Simulation summary

Calculations on Rb$_{2}$Po$_{3}$ (Cc) with r2SCAN yield a theoretical widest DOS gap near the Fermi level E$_{F}$ of 0.399 eV and a theoretical HOMO-LUMO energy gap ΔE$_{HL}$ of 0.399 eV.
Calculations on Ga replacing Ge (site 2 of 2) in GeNO$_{2}$ (Pm) (substituted fraction x = 1/8) with HISS yield a theoretical widest DOS gap near the Fermi level E$_{F}$ of 3.783 eV, a theoretical HOMO-LUMO energy gap ΔE$_{HL}$ of 1.785 eV, a total magnetization of the cell of 1 μ_B and a largest atomic spin magnetic moment of 0.773 μ_B.
With HSE06, we obtain for P replacing Te in ordered ZnS$_{0.75}$Te$_{0.25}$ (Amm2) (substituted fraction x = 1/4) a theoretical widest DOS gap near the Fermi level E$_{F}$ of 1.532 eV and a theoretical HOMO-LUMO energy gap ΔE$_{HL}$ of 0.000 eV.
With M06-HF, we obtain for a neutral In antisite on the Ga site (site 2 of 3) in In$_{3}$Ga$_{3}$PAs$_{5}$ (Pm) (24-atom supercell) a theoretical widest DOS gap near the Fermi level E$_{F}$ of 5.378 eV and a theoretical HOMO-LUMO energy gap ΔE$_{HL}$ of 5.378 eV.
With HSE06, we obtain for I replacing Cl in a sheet of ScOCl (scandium oxide chloride) (substituted fraction x = 1/8) a theoretical widest DOS gap near the Fermi level E$_{F}$ of 4.592 eV and a theoretical HOMO-LUMO energy gap ΔE$_{HL}$ of 4.592 eV.
With HSE06, we obtain for a neutral Te vacancy (site 1 of 5) in CdHg5SeTe5 (P1) (24-atom cell) a theoretical widest DOS gap near the Fermi level E$_{F}$ of 0.407 eV and a theoretical HOMO-LUMO energy gap ΔE$_{HL}$ of 0.407 eV.
Calculations on a neutral La vacancy in LaVO4 (I41/a) (48-atom cell) with WC yield a theoretical widest DOS gap near the Fermi level E$_{F}$ of 2.705 eV and a theoretical HOMO-LUMO energy gap ΔE$_{HL}$ of 0.000 eV. Measurements on undoped LaVO4 (monoclinic monazite, P21/c) find a band gap of 3.5 eV (powder).
Calculations on Ga substituting for Sn in CdSnPSb (I212121) (1 in 8) with HSE06 yield a theoretical widest DOS gap near the Fermi level E$_{F}$ of 0.279 eV and a theoretical HOMO-LUMO energy gap ΔE$_{HL}$ of 0.000 eV.
With HSE06, we obtain for a neutral As vacancy defect (site 4 of 8) in ordered In$_{0.875}$Al$_{0.125}$As (R3m) (48-atom supercell) a theoretical widest DOS gap near the Fermi level E$_{F}$ of 0.238 eV, a theoretical HOMO-LUMO energy gap ΔE$_{HL}$ of 0.000 eV and a largest atomic spin magnetic moment of 0.101 μ_B.
With GW (G0W0@PBE), we obtain for Pd substituting for Sn (6-fold site) in Sn3O4 (P21/c) (1 in 12) a theoretical widest DOS gap near the Fermi level E$_{F}$ of 1.757 eV and a theoretical HOMO-LUMO energy gap ΔE$_{HL}$ of 1.757 eV. As measured, Sn3O4 (P21/c) has a band gap of 2.46 eV (powder, nanostructure, UV-vis diffuse reflectance).
Calculations on S replacing O in zircon-type lutetium vanadate (substituted fraction x = 1/24) with HSE06 yield a theoretical widest DOS gap near the Fermi level E$_{F}$ of 3.514 eV and a theoretical HOMO-LUMO energy gap ΔE$_{HL}$ of 3.514 eV. In the lab, LuVO4 (I41/amd) shows an optical gap of 3.76 eV (at an unstated temperature, by optical absorption, on a single crystal).
Calculations on a neutral P vacancy defect in SrLaPSe (R3m) (28-atom supercell) with HSE06 (remark: doubtful: the k-mesh, or the interpolation on it, may be too coarse) yield a theoretical widest DOS gap near the Fermi level E$_{F}$ of 1.480 eV and a total magnetization of the cell of 0.250 μ_B.
With LDA, we obtain for Hf replacing Li in rhombohedral lithium metaniobate (R3c) (substituted fraction x = 1/8) a theoretical widest DOS gap near the Fermi level E$_{F}$ of 3.151 eV and a theoretical HOMO-LUMO energy gap ΔE$_{HL}$ of 0.000 eV. When undoped LiNbO3 (R3c) is measured, the band gap is 4.0 eV (approximate).
With r²SCAN+D3(BJ), we obtain for Sb replacing Po in PoI$_{4}$ (polonium(IV) iodide) (C2/c) (substituted fraction x = 1/8) a theoretical widest DOS gap near the Fermi level E$_{F}$ of 1.591 eV and a theoretical HOMO-LUMO energy gap ΔE$_{HL}$ of 0.000 eV.
With HSE06, we obtain for Ru substituting for In in YInO3 (P63cm) (1 in 6) a theoretical widest DOS gap near the Fermi level E$_{F}$ of 1.657 eV, a theoretical HOMO-LUMO energy gap ΔE$_{HL}$ of 1.657 eV and a total magnetization of the cell of 3 μ_B. As measured, undoped YInO3 (P63cm) has a band gap of 3.8 eV (powder, diffuse reflectance edge).
Calculations on Cd5SSe3Te (Cm) with HSE06 yield a theoretical widest DOS gap near the Fermi level E$_{F}$ of 0.798 eV and a theoretical HOMO-LUMO energy gap ΔE$_{HL}$ of 0.798 eV.